First-principles data

CsCl-type RuSi (Pm-3m) (on the lattice of RuAl) was studied in PBEsol, where its mean nearest-neighbor separation equals 2.576 angstrom and its mean Si-site bond distance (CN = 8) equals 2.576 angstrom.

Within PBE, O$_{4}$SiZr (No. 115) is found to have an E$_{form}$ of -2.53 eV per atom. In experiments on O4SiZr (phase not stated), the formation enthalpy is -2033.4 kJ/mol (298 K).

L12 Fe$_{3}$Pd (No. 221) was studied in r2SCAN (remark: doubtful), where its average v$_{F}$ equals 2.932 10⁵ m/s.

Within PBE, the hafnium ruthenium titanium oxide HfRuTi$_{2}$O$_{8}$ (No. 3) is found to have a mean Ru-site bond distance (CN = 6) of 2.003 angstrom.

Within RPBE, NaI (Fm-3m) is found to have a computed lowest direct bandgap of 3.805 eV. When NaI (Fm-3m) is measured, the band gap is 5.9 eV (rock salt, mostly low-temperature values).

Ba$_{2}$ClFO (No. 67) was studied in PBE (remark: doubtful), where its reciprocal of the direction-averaged inverse hole effective mass equals 2.857 mₑ.

the copper indium selenide CuIn$_{5}$Se$_{8}$ (No. 216) was studied in SevenNet-l3i5 (machine-learned potential), where its compression modulus equals 53 GPa.

SnCdO2 (P4mm) (at 4 GPa) was studied in PBE0@PBE, where its computed lowest direct bandgap equals 1.916 eV.

Within PBE, AsGa$_{6}$P$_{5}$ (No. 25) ((100) plane strained biaxially by -0.8%) is found to have a lattice constant a of 3.939 angstrom, a lattice constant b of 11.67 angstrom, a c-axis length of 5.490 angstrom, a theoretical density of 4.264 g/cm^3, a mean nearest-neighbor separation of 2.377 angstrom and a shortest P nearest-neighbour distance of 2.364 angstrom.

Ge$_{2}$N$_{4}$Sn (No. 74) ((001) plane strained biaxially by +0.75%) was studied in PBE, where its lattice constant a equals 6.118 angstrom, its lattice constant b equals 6.162 angstrom, its c-axis length equals 8.540 angstrom, its theoretical density equals 6.602 g/cm^3, its mean nearest-neighbor separation equals 1.988 angstrom and its shortest Sn nearest-neighbour distance equals 2.155 angstrom.

Within PET-OMat-S+D3(BJ) (machine-learned potential), ordered Na$_{0.5}$Li$_{2.5}$P (No. 156) is found to have an elastic constant C$_{44}$ of 26.22 GPa, a Voigt-Reuss-Hill Poisson ratio ν$_{VRH}$ of 0.182, a speed of sound (longitudinal, polycrystalline) of 7.197 km s⁻¹, a S-wave velocity of the polycrystalline material of 4.486 km s⁻¹ and a Debye temperature derived from elastic moduli of 597.7 K.

Within r2SCAN, rutile SnO2 (P42/mnm) (-1.6% biaxial strain in the (001) plane) is found to have a lattice constant a of 4.684 angstrom, a c-axis length of 3.239 angstrom, a theoretical density of 7.045 g/cm^3, a mean nearest-neighbor separation of 2.028 angstrom, a shortest Sn nearest-neighbour distance of 2.028 angstrom and a maximum distance from Sn to its first-shell neighbors of 2.067 angstrom. Experiment gives unstrained SnO2 (cassiterite (rutile type), P42/mnm) a density of 6.8 g/cm³. Experiment gives unstrained SnO2 (rutile, P42/mnm) a = 4.737, c = 3.186 Å (low temperature).

Br$_{5}$ClFeMg$_{2}$ (No. 156) was studied in HSE06, where its net spin moment equals 0.44 Bohr magnetons per atom.

ordered Sn$_{0.25}$Si$_{0.75}$C (No. 215) (uniaxial strain ∥ [111]: -2.4%) was studied in GFN1-xTB (tight binding), where its cell volume per atom equals 11.5 Å3/atom.

CaCuOS (No. 47) (external pressure of 20 GPa) was studied in PBE, where its cell volume per atom equals 13.7 Å3/atom.

ordered Cd$_{0.5}$Zn$_{0.5}$O (No. 156) (+3% [0001]/[1-100] shear strain) was studied in PBE0, where its computed E$_{gap}$ equals 1.96 eV.

Within LDA, ordered Cd$_{0.75}$Zn$_{0.25}$Se (No. 6) (uniaxial strain ∥ [100]: +0.8%) is found to have a cell volume per atom of 26.1 Å3/atom.

the zirconium aluminum boride ZrAlB$_{4}$ (No. 47) was studied in PBE, where its compression modulus equals 216 GPa.

Within PBE+D3(BJ), ordered Sn$_{0.5}$Si$_{0.5}$C (No. 186) ((0001) plane strained biaxially by -2.4%) is found to have a cell volume per atom of 12.7 Å3/atom.

BaWO4 (I41/a) (at 6 GPa) was studied in r2SCAN, where its computed lowest direct bandgap equals 5.301 eV.

HLuO2 (Pmn21) was studied in PBEsol (remark: without LO-TO splitting), where its highest optical phonon frequency at Γ equals 2658 cm^-1.

Within MACE-MPA-0 (machine-learned potential), intermetallic PdCdInZn (No. 99) is found to have a VRH shear modulus G of 16.23 GPa, a polycrystalline Young's modulus (Hill) of 45.25 GPa, an elastic constant C$_{11}$ of 74.28 GPa, an elastic constant C$_{12}$ of 68.72 GPa, an elastic constant C$_{13}$ of 62.69 GPa and an elastic constant C$_{33}$ of 114.7 GPa.

Within PBEsol, Pb$_{6}$SeTe$_{5}$ (No. 12) (remark: doubtful) is found to have a reciprocal of the direction-averaged inverse hole effective mass of 0.127 mₑ.

Within CHGNet 0.3.0 (machine-learned potential), intermetallic Be$_{4}$CuAl (No. 216) ((110) plane strained biaxially by -3%) is found to have a cell volume per atom of 9.4 Å3/atom.

Al$_{2}$B$_{3}$NP$_{4}$ (No. 8) was studied in PET-OMAD-S (machine-learned potential) (remark: without LO-TO splitting), where its highest optical phonon frequency at Γ equals 1948 cm^-1.

Within vdW-DF-C09, the magnesium hafnium oxide Mg$_{3}$Hf$_{2}$O$_{7}$ (No. 36) ((001) plane strained biaxially by +1.5%) is found to have a reciprocal of the direction-averaged inverse hole effective mass of 0.922 mₑ.

Ag1 Al1 As2 P2 (#5) was studied in PBEsol, where its E$_{form}$ equals -0.08 eV per atom.

ordered AlP$_{0.25}$As$_{0.5}$Sb$_{0.25}$ (No. 6) ((010) plane strained biaxially by -0.75%) was studied in PET-OMAD-S (machine-learned potential), where its strain energy equals 1.100 meV/atom and its mean biaxial stress (tension positive) equals -0.956 GPa.

ordered GaTe$_{0.5}$Se$_{0.5}$ (No. 156) (external pressure of 4 GPa) was studied in revPBE+D3(BJ), where its computed E$_{gap}$ equals 0.21 eV. In the lab, GaTe0.5Se0.5 (alloy, monoclinic, C2/m) shows a band gap of 1.8 eV (nanostructure, photoluminescence).

Within PBE, In2Ga3N5 (R3m) (remark: doubtful: the gap is so narrow that the bands may be inverted) is found to have a reciprocal of the direction-averaged inverse hole effective mass of 0.117 mₑ.

Within PBEsol, intermetallic FeCoPtNi (No. 47) is found to have a cell volume per atom of 12.0 Å3/atom.

V2S3Se (P-6m2) (+3% biaxial strain in the (0001) plane) was studied in PBE+D3(BJ), where its net spin moment equals 0.28 Bohr magnetons per atom.